Compound, Space group, Case, Method, Remark, Calculated band gap [eV], experiment
GaInO3, #155, -, HSE06@PBE, -, 3.24, "GaInO3 (β-Ga2O3 type, C2/m): band gap = 3.3 eV (approximate)"
ThCo2As2, #129, "(100) surface plane, d_slab = 4.1 Å", DFT (PBEsol), doubtful: the gap is so narrow that the bands may be crossed or inverted, 0.14, -
nickel diantimonide (NiSb2), #58, "(010) surface plane, d_slab = 15.7 Å", DFT-LDA, -, 0.00, -
InGaSbAs, #156, -, DFT-LDA, -, 0.00, -
Y3ScIn4Al4N12, #156, -, r2SCAN meta-GGA, -, 1.97, -
PdPtS2, #10, "(100) surface plane, d_slab = 15.3 Å", HSEsol, "doubtful: the step to a band edge, which was taken from another method's bands, may not hold here", 1.14, -
hafnium silicate (HfSiO4), #216, "(110) surface plane, d_slab = 8.7 Å", r2SCAN meta-GGA, -, 1.03, bulk HfSiO4 (amorphous): band gap = 6.0 eV
Cs4LiAgV2O8, #8, -, DFT (PBEsol), -, 3.07, -
Sn3SiSSe7, #1, -, r2SCAN meta-GGA, -, 1.98, -
anti-Ruddlesden–Popper Ca4Bi2O, -, "(100) surface plane, d_slab = 9.4 Å", HSE06@PBE, -, 0.65, -
InGaP2N4O2, P1, -, revPBE, -, 2.58, -
Si2GeN4, #11, -, HSE06@PBE, -, 5.22, -
W2S3Se, #8, "two-dimensional structure, 2-layer slab", DFT (PBEsol), -, 1.17, -
alpha-PbO2-type tin dioxide, -, "(100) surface plane, d_slab = 9.6 Å", HSE06@PBE, -, 2.52, "SnO2 (Pbcn): band gap = 3.79 eV (film, (100) face, optical transmittance)"
Cs3Rb2Ca2As3, Imm2, -, PBEsol0, -, 1.21, -
D03 triiron aluminide, -, "(110) surface plane, d_slab = 8.1 Å", DFT-LDA, -, 0.00, "bulk Fe3Al (Fm-3m): band gap = 0 eV (metallic, no gap)"
SrF2, -, "(111) film, about 10 Å thick, with Cl for the outermost F", r2SCAN meta-GGA, -, 5.97, -
Sr3GaN3, #176, -, HSE06@PBE, -, 1.46, -
Hf2ZrPtS8, -, sheet, HSE06 hybrid DFT, -, 1.70, -
diamond-cubic Ge, Fd-3m, "(111) surface, 10.0 Å film, hydrogen-capped", HSEsol, -, 0.96, -
3R-molybdenum disulphide, -, "two-dimensional structure, 3-layer slab", HSE06@PBE, -, 1.51, -
PtPdSi2, #26, "(010) surface plane, d_slab = 11.9 Å", DFT-LDA, -, 0.00, -
LuGaAl2O6, #146, -, HSE06@PBE, -, 6.43, -
Al2GaP2As, #156, "(11-20) surface plane, d_slab = 3.9 Å", DFT (PBE), -, 2.03, -
CdGaAlTe4, #5, -, DFT-LDA, -, 1.25, -
cubic perovskite KZnF3, Pm-3m, -, HSE06 hybrid DFT, -, 6.06, -
Sn3S2Se4, R3, "sheet, 2 layers", PBE+D3(BJ), -, 0.82, -
SrMg2Bi2, P-3m1, "(11-20) surface, 9.6 Å film", HSE06 hybrid DFT, -, 1.17, -
carbon (C), #227, "(111) surface plane, H-terminated 16.5 Å slab", PBE0@PBE, -, 3.89, "bulk C (diamond, Fd-3m): band gap = 5.47 eV (300 K)"
alpha-bismuth(III) selenide, -, "two-dimensional structure, layer number N = 1", HSE06@PBE, -, 1.46, "Bi2Se3 (tetradymite-type layered, R-3m): optical gap = 0.63 eV (few layers, film, 3 layers, optical absorption)"
Sc2GeHfO7, #8, "(010) surface plane, d_slab = 8.8 Å", HSEsol, -, 5.57, -
Cd3ZnTe2Se2, Cmm2, -, MS2, -, 0.74, -